Task: estimate the r2SCAN+rVV10 result for FeI₂ (P3̄m1, no. 164).
Answer: calculated Eg 0.00 eV

Q: What does B3LYP give for wurtzite AlN (P63mc) (+1% biaxial strain in the (10-10) plane, other dimensions held)?
A: The calculated Eg is 5.84 eV.
As measured, unstrained AlN (wurtzite, P63mc) has a band gap of 6.3 eV (298 K).

Q: What does HSE06@PBE give for rosiaite-type CaSb₂O₆?
A: The calculated Eg is 4.64 eV.
Experiment gives CaSb2O6 (P-31m) a band gap of 3.6 eV (layered structure).

Q: What does GW (G₀W₀@PBE) give for AlBN2 (P3m1)?
A: The calculated Eg is 5.60 eV.

Task: estimate the PBEsol result for LiNbO3-type ZnGeO₃ (R3c, no. 161) ((0001) in-plane biaxial strain of +2%, no out-of-plane cell relaxation).
Answer: calculated Eg 1.29 eV

Task: estimate the HSE06@PBE result for Mg₄SeTe₃ (P4̄m2, no. 115) ((100) plane strained biaxially by -0.75%).
Answer: calculated Eg 2.97 eV

Q: What does LDA give for corundum-type Mg4Ta2O9 (P-3c1)?
A: The calculated Eg is 4.18 eV.

Q: What does PBE give for hexagonal close-packed Ti ((0001) plane strained biaxially by -1%)?
A: The calculated Eg is 0.00 eV.
Experiment gives unstrained Ti (P63/mmc) a band gap of 0 eV (a metal, no gap).

Task: estimate the LDA (VWN) result for Li₃Cd (Fm3̄m, no. 225).
Answer: calculated Eg 0.00 eV

Task: estimate the HSE06@PBE result for wurtzite GaAs (P63mc) (+6.75% shear strain between [11-20] and [1-100]).
Answer: calculated Eg 0.93 eV
Experimentally, unstrained GaAs (F-43m) has a band gap of 1.43 eV (bulk).

Task: estimate the LDA result for ZrSiC₂ (R3m, no. 160).
Answer: calculated Eg 0.91 eV

Q: What does HSE06@PBE give for CdSnO2 (P4mm)?
A: The calculated Eg is 1.12 eV.

Q: What does PBEsol give for TiSi6C7 (R3m) (-0.75% uniaxial strain along [0001])?
A: The calculated Eg is 0.93 eV.

Q: What does HSE06@PBE give for Cd3ZnS4 (P3m1) (on the lattice of Cd3ZnSe4)?
A: The calculated Eg is 1.69 eV.

Q: What does PBEsol give for Al₂ScInN₄ (P2/m, no. 10)?
A: The calculated Eg is 1.81 eV.

Q: What does HSE06@PBE give for WMo₃S₈ (Pmm2, no. 25) ((001) plane strained biaxially by +0.8%)?
A: The calculated Eg is 1.32 eV.

Q: What does PBE give for In (I4/mmm) (+3% biaxial strain in the (001) plane)?
A: The calculated Eg is 0.00 eV.
When unstrained In (I4/mmm) is measured, the band gap is 0 eV (a metal, no gap).

Task: estimate the PBEsol result for Ti8CN7 (Cmmm) (+1% biaxial strain in the (001) plane).
Answer: calculated Eg 0.00 eV

Q: What does PBE+D3(BJ) give for AgO₄I (I4̄2m, no. 121) ((001) plane strained biaxially by -2%)?
A: The calculated Eg is 0.00 eV.
In experiments on unstrained AgO4I (I41/a), the band gap is 1.69 eV (direct).

Q: What does TPSS give for SiSn (Fm3̄m, no. 225)?
A: The calculated Eg is 0.00 eV.

Task: estimate the AM05 result for VW3 (Cmmm) (+2.4% biaxial strain in the (010) plane).
Answer: calculated Eg 0.00 eV

Task: estimate the LDA result for CuSb₄ (Ccce, no. 68).
Answer: calculated Eg 0.00 eV

Task: estimate the r2SCAN result for hexagonal La₂O₂S (P3̄m1, no. 164) (ε_[0001] = +1.2%, uniaxial).
Answer: calculated Eg 3.38 eV

Q: What does HSE06 give for orthorhombic ZnSb (Pbca) (-1% uniaxial strain along [100])?
A: The calculated Eg is 0.63 eV.
Experimentally, unstrained ZnSb (Pbca) has a band gap of 0.5 eV (298 K).